InAlGa₂O₆ (space group R3) by PW91 → V/N 10.4 Å3/atom
InAl₂N₃ (space group P3m1), neutral O at an interstitial site, calculated in a cell of 36 atoms by r²SCAN → calculated largest energy gap near the Fermi level 1.063 eV, calculated energy separation between the highest filled and lowest empty states 1.063 eV
Os4Cd3Si3 (space group C2/m) by PET-MAD-S 1.6 (machine-learned potential) → isotropic shear modulus μ (Hill approximation) 75.06 GPa, Young's modulus E in the Hill approximation 197.6 GPa, Poisson's ratio (Hill) 0.316, longitudinal wave velocity of the polycrystalline aggregate 4.619 km s⁻¹, transverse sound velocity v_t of the polycrystalline aggregate 2.394 km s⁻¹, θ_D^el 323.5 K
Al₅Ga₃PAs₇ (space group Cm) by HSE06@PBE → calculated VBM–CBM gap 1.98 eV
rutile VO2 (space group P42/mnm) by AM05 → magnetization M 0.32 μB/atom
CsInO₂ (space group P6₃/mmc), neutral interstitial In, 32-atom supercell, elemental reference states by GGA-PBEsol → formation energy E_f 6.25 eV
TiCrH(010) slab (space group Amm2), 8.0 Å slab by GGA-PBE (remark: doubtful) → surface energy γ 2.05 J/m^2
ZnSiO₃ (zinc metasilicate) (space group R32) by GGA-PBE → static relative permittivity 20.0
beta-gallia(100) slab, 11.9 Å slab by GGA-PBEsol → ionization potential (IP) 7.07 eV
ScNbC₂(11-20) slab (space group R-3m), 7.9 Å slab by GGA-PBEsol → vacuum work function 3.82 eV
YScAl₂N₄ (space group C2) by GGA-PBEsol → unit cell dimension a 6.268 angstrom, b-axis length 12.61 angstrom, lattice parameter c 5.350 angstrom
ScGaO3 (space group C2/m), (001) surface, 5.9 Å film by GGA-PBE → calculated VBM–CBM gap 2.62 eV
rhombohedral BFO (space group R3c) by GGA-PBEsol (remark: not the ground state) → density of states within about 0.4 eV of the Fermi energy 0.530 states/eV per atom, spin polarization near the Fermi level -48.63 %, largest local magnetic moment (spin contribution) 3.430 Bohr magnetons; vs experiment: ordered moment = 3.9 μB (for Fe, give or take 0.2, including the spin that spreads onto neighbouring oxygen, at 5 K, by inelastic neutron scattering, on a single crystal)
Ga₂Al₂SnO₈ (space group C2/m), neutral Al vacancy, 39-atom supercell, elemental reference states by r2SCAN+D3(BJ)-ATM → formation energy E_f 13.24 eV
YRu₃B₂ (space group Cmmm), substitutional Sr impurity at the Y site, (10-10)-oriented, in-plane biaxial strain of -1.6%, 1 of 6 sites doped by LDA → ΔE_sub 1.82 eV
In₂GaAs₃(100) slab (space group Imm2), 6.3 Å slab by GGA-PBEsol → ionization potential (IP) 4.94 eV
Si2SnGe (space group Pmm2), Al substituting for Si (next to 4 Sn), 1 in 12 by r²SCAN → unit cell dimension a 4.070 angstrom, b-axis length 12.35 angstrom, lattice parameter c 5.800 angstrom, average distance from the dopant site to its 4 nearest neighbors 2.609 angstrom, lattice volume change on a per-atom basis 0.705 %
delafossite AgAlO2 (space group R-3m), (11-20) surface, 8.6 Å film by GGA-PBEsol → calculated VBM–CBM gap 1.48 eV; vs experiment: bulk AgAlO2 (3-layer polytype, R-3m): band gap = 3.2 eV (powder, diffuse reflectance)
inverse Heusler Mn₂CoSi by GGA-PBE → V/N 11.1 Å3/atom
ScCl₃ (scandium(III) chloride), 2D sheet by GGA-PBE → CBM depth below vacuum 4.29 eV
Ge₂STe (space group Cm), neutral interstitial Te, calculated in a cell of 36 atoms by GGA-PBE → maximum host-atom displacement Δr_max 0.994 angstrom
MgHfN2 (space group I-42d) by GGA-PBEsol (remark: doubtful: it includes the strain energy of another functional's geometry) → ΔH_f -1.32 eV/atom
alpha-antimony tritelluride, 2D sheet, layer number N = 1 by LDA → CBM depth below vacuum 4.55 eV
CaIn₂O₄ (calcium indate) (space group I4₁/amd), substitutional Ag impurity at the Ca site, sublattice concentration 1/4 by GGA-PBEsol → M_tot per cell 0.999 Bohr magnetons, largest local magnetic moment (spin contribution) 0.348 Bohr magnetons